Computed values

## Fe6ZnHgC2 in Fm-3m
MACE-MPA-0 (machine-learned potential) results
K0: 222 GPa

## FeB-type TiSi in Pnma, (100) surface, 6.5 Å film
LDA results
remark: doubtful
density of electronic states g(E) within roughly 0.2 eV on either side of the Fermi level: 0.615 states/eV per atom

## AcOBr in P4/nmm
MACE-MPA-0+D3(BJ) (machine-learned potential) results
cell volume per atom: 21.9 Å^3/atom
measured: volume 22.62 Å³/atom (diffraction)

## NiCu in P-6m2
PBE results
avg. Fermi velocity vF: 3.475 10⁵ m/s

## CdSnPSb (11-20) in R3m, t_film = 8.7 Å
PBE results
average nearest-neighbor distance ⟨dNN⟩: 2.592 Å
film thickness (nucleus to nucleus): 7.243 Å
shortest interatomic distance: 2.434 Å

## CuAu-ordered AlGaAs2 in P-4m2
r2SCAN results
remark: doubtful: it includes the strain energy of another functional's geometry
GaAs–AlAs mixing energy (F-43m endmembers as reference): 3.386 meV/atom

## CoNiSi4 in C2/m
PET-OMat-S (machine-learned potential) results
cell volume per atom: 12.9 Å^3/atom

## FeCo2B in Pnma, substitutional Mn impurity at the Fe site, 25% Mn doping
r2SCAN results
density of electronic states g(E) within roughly 0.4 eV on either side of the Fermi level: 0.614 states/eV per atom
spin polarisation near the Fermi level: -54.07 %
total spin moment ms of the cell: 21.97 Bohr magnetons
largest local magnetic moment (spin contribution): 3.199 Bohr magnetons

## MgZnSe2 in P63mc, (10-10) surface, 10.8 Å film
PBE results
calculated Eg: 1.76 eV

## Mn3CoPt2Ni2 in C2/m
revPBE results
net magnetic moment μ: 1.66 Bohr magnetons per atom

## MgCdZnTe3 (11-20) in P3m1, t_film = 9.1 Å
PBE results
average nearest-neighbor distance ⟨dNN⟩: 2.719 Å
film thickness (nucleus to nucleus): 7.583 Å
shortest interatomic distance: 2.616 Å

## SnPb3S4 in Pm-3m
PET-OMAD-S (machine-learned potential) results
remark: doubtful: the cell and its end members may not have kept one structure
PbS–SnS mixing energy (Fm-3m endmembers as reference): 2.660 meV/atom

## Hf2S2SeTe in P3m1, Sc substituting for Hf (3-fold site), 25% Sc
rVV10 results
remark: doubtful: the average over energy may be far from the value at the Fermi level itself, and can even change the other way
density of electronic states g(E) within roughly 0.4 eV on either side of the Fermi level: 0.177 states/eV per atom

## K2NiF4-type Sr2FeO4 (001), t_film = 12.4 Å
PBE results
work function φ: 2.48 eV

## face-centered cubic ruthenium metal (111), t_film = 4.3 Å
RPBE results
density of electronic states g(E) within roughly 0.2 eV on either side of the Fermi level: 1.468 states/eV per atom

## In2GaTe2Se in P3m1, (11-20) surface, 4.2 Å film
PBEsol results
work function φ: 4.67 eV

## Na2Ti2Sb2O in I4/mmm, neutral Na vacancy defect, 35-atom supercell
PBE results
remark: doubtful: the average over energy may be far from the value at the Fermi level itself, and can even change the other way
density of electronic states g(E) within roughly 0.4 eV on either side of the Fermi level: 0.484 states/eV per atom

## Pb10S8TeSe in P-1
PET-OMat-S (machine-learned potential) results
polycrystalline transverse sound velocity: 1.819 km s⁻¹
Debye temperature ΘD from the average sound velocity: 198.3 K

## ε-Au3In (100), t_film = 4.7 Å
LDA (VWN) results
density of electronic states g(E) within roughly 0.2 eV on either side of the Fermi level: 0.379 states/eV per atom

## GdInN2 (11-20) in R-3m, t_film = 3.5 Å
PBE results
valence band maximum below the vacuum level: 3.65 eV

## NbMo2CN2 (11-20) in P3m1, t_film = 4.4 Å
PBE results
γ_surf: 2.67 J/m^2

## α-HAlO2
PBEsol results
lattice parameter a: 9.411 Å
b-axis lattice constant: 2.847 Å
length of lattice vector c: 4.361 Å
crystal density: 3.410 g cm⁻³
average nearest-neighbor distance ⟨dNN⟩: 1.368 Å
shortest interatomic distance: 1.038 Å
measured: a = 9.425, b = 2.845, c = 4.401 Å (diffraction, on the paper's own axes), density 3.44 g/cm³ (diaspore, printed as specific gravity)

## Ge3C in P3m1, neutral C vacancy defect (site 1 of 2), 32-site supercell, μ_C at the C-rich limit
PBEsol results
defect formation energy: -0.48 eV

## Ba3TaNbO8 in R3m
SevenNet-l3i5+D3(BJ) (machine-learned potential) results
cell volume per atom: 17.7 Å^3/atom

## InSn (010) in C2/m, t_film = 11.3 Å
AM05 results
remark: doubtful: it includes the strain energy of another functional's geometry
γ_surf: 0.43 J/m^2

## ZrTi2N3 (10-10) in P-3m1, t_film = 10.7 Å
rev-vdW-DF2 results
work function φ: 4.18 eV

## MgS in P63mc
SevenNet-0 (machine-learned potential) results
cell volume per atom: 23.1 Å^3/atom
measured: MgS (Fm-3m): volume 17.61 Å³/atom (diffraction)

## hcp titanium (10-10), t_film = 10.1 Å
PBEsol results
γ_surf: 2.23 J/m^2
measured: Ti (P63/mmc): mean surface energy 1.7 J/m²

## NaLiAsPN4 (100) in I-4, t_film = 7.4 Å
PBEsol results
calculated Eg: 0.00 eV

## niobium arsenide in I4_1md
TPSS results
remark: doubtful: it includes the strain energy of another functional's geometry
ΔEf: -0.69 eV per atom

## Hf3ZrN4 (100) in Imm2, t_film = 7.9 Å
r2SCAN+rVV10 results
work function φ: 4.20 eV

## TeO2 in P43212, (001) surface, 9.3 Å film
r2SCAN results
remark: doubtful: it includes the strain energy of another functional's geometry
γ_surf: 0.55 J/m^2